At the SevenNet-l3i5 (machine-learned potential) level, beta-Si3N4 in P63/m shows a volume per atom of 11 Å^3/atom. In the lab, Si3N4 (P63/m) shows a volume of 10.39 Å³/atom (200 K, diffraction). At the DFT-PBEsol level, PtNi3Ge4 in Cmmm (at 6 GPa) shows a calculated band gap of 0.0 eV. According to DFT-PBEsol, RuFe2Pd in P4/mmm (remark: doubtful) has a volume per atom of 13 Å^3/atom. At the DFT-PBE level, a sheet of WReTe4 shows a work function φ of 4.4 eV. According to DFT (LDA), Y2InN3 in P-3m1 has a lowest optical-branch frequency at the BZ center (negative for an imaginary mode) of 97.06 cm-1. According to HSE06@PBE, NaBiO2 in C2/c (+1.5% uniaxial strain along [001]) has a calculated minimum direct band gap of 1.905 eV. At the GLLB-SC level, spinel MgGa2O4 in Fd-3m (P = 1.5 GPa) shows a calculated band gap of 6.2 eV. At the r2SCAN+rVV10 level, Pb4Sb2S5Te2 in R-3m shows a volume per atom of 28 Å^3/atom. According to DFT (r2SCAN), GeC3O8 in C2 (ε_biax = +1.5% in the (001) plane) has a direction-averaged hole mass mh (harmonic mean) of 2.061 m_e, a total energy per atom referenced to zero strain of 1.883 meV atom⁻¹ and a mean biaxial stress (tension positive) of 2.726 GPa. At the DFT (r2SCAN) level, TiPdSi2 in Pmc21 (ε_biax = +1% in the (100) plane) shows a DOS near EF (about ±0.2 eV) of 0.367 states/eV per atom. At the DFT-PBEsol level, MgLi2 in Fd-3m (+2% biaxial (001) strain at constant perpendicular cell length) shows a lowest optical-branch frequency at the BZ center (negative for an imaginary mode) of 30.37 cm-1. At the SCAN level, Pb5C3Ge2 in P3m1 shows a DOS near EF (about ±0.2 eV) of 0.208 states/eV per atom.